First-principles data

When Co6ZrSiGe5 in P6mm is calculated with PET-OMat-S (machine-learned potential), the K_0 is 173 GPa. When ScCu2GaO4 in P-3m1 (ε_biax = +3% in the (0001) plane) is calculated with MACE-MPA-0 (machine-learned potential), the lowest zone-center optical phonon frequency (negative if imaginary) is 49.53 cm^-1. We ran HSE06@PBE on sodium niobium oxide in R3c (uniaxial strain ∥ [0001]: -0.75%) and found that its calculated lowest direct bandgap is 4.678 eV. When unstrained NaNbO3 (Pbcm) is measured, the smallest direct gap is 4.45 eV (295 K, spectroscopic ellipsometry). When ordered Sn0.125Si0.875 in P-43m (ε_biax = -1% in the (001) plane) is calculated with DFT-LDA (remark: without LO-TO splitting), the ω_max(Γ) is 492 cm^-1. We ran DFT (PBEsol) on Sr2PbZrO6 in P4/mmm and found that its E_form is -2.53 eV per atom. We ran DFT (PBE) on HfWO4 in Pc (+0.5% biaxial strain in the (001) plane) and found that its density of states within about 0.4 eV of the Fermi energy is 0.365 states/eV per atom, its strain energy is 0.474 meV per atom and its mean in-plane normal stress in the tension-positive convention is 1.552 GPa. We ran DFT (PBEsol) on zinc metasilicate in Ibam and found that its calculated lowest direct bandgap is 3.582 eV. When SrFeCO2 in P4/mmm (treated as non-magnetic) is calculated with DFT-LDA (remark: doubtful: it includes the strain energy of another functional's geometry), the ΔE relative to the FM-initialized calculation is 181.1 meV per Fe atom. When TiCo in Pm-3m is calculated with DFT (PBE) (remark: not the ground state), the volume is 13.3 A^3/atom. We ran HSE06@PBE on HgZnSSe in R3m and found that its calculated bandgap energy is 1.21 eV. When InAl2Sb3 in P1 is calculated with r2SCAN meta-GGA, the a is 4.461 Å, the cell parameter along the b axis is 7.708 Å, the lattice constant c is 11.77 Å, the ρ is 4.730 g/cm³, the avg. NN distance r_NN is 2.694 Å and the shortest Sb–X distance (X in the first shell) is 2.648 Å. When TaNbCN in P3m1 (uniaxial strain ∥ [1-100]: +0.5%) is calculated with DFT (PBE), the average Poisson strain is -0.110 %. When an atomically thin sheet of Mg2SiSe6S is calculated with HSE06 hybrid DFT (remark: doubtful), the electron affinity (EA) is 4.52 eV. When h-magnesia in P63/mmc is calculated with SCAN (remark: without LO-TO splitting), the ω_max(Γ) is 557 cm^-1. In experiments on MgO (rocksalt, Fm-3m), the highest zone-centre phonon is 401 cm⁻¹ (powder, IR absorption). When AuAg2Sb3 in Amm2 is calculated with r2SCAN meta-GGA, the calculated bandgap energy is 0.00 eV. When Ba2SrTi3O9 in P4mm (ε_biax = -1.6% in the (001) plane) is calculated with PET-OMat-S (machine-learned potential), the volume is 13.2 A^3/atom.